TlBe2BO3F2 (R32): theory against experiment

### Lattice constant c
| source | value | notes |
|---|---|---|
| GGA-PBE | 20.53 Å | calculated |
| experiment | 19.942 Å | 293 K, diffraction |

### Lattice constant a
| source | value | notes |
|---|---|---|
| GGA-PBE | 4.471 Å | calculated |
| experiment | 4.439 Å | 293 K, diffraction |

### Volume
| source | value | notes |
|---|---|---|
| PET-MAD-S 1.6 (machine-learned potential) | 12.44 Å³/atom | calculated |
| GGA-PBE | 13.17 Å³/atom | calculated |
| r²SCAN+rVV10 | 12.07 Å³/atom | calculated |
| r²SCAN | 12.43 Å³/atom | calculated |
| experiment | 12.60 Å³/atom | 293 K, diffraction |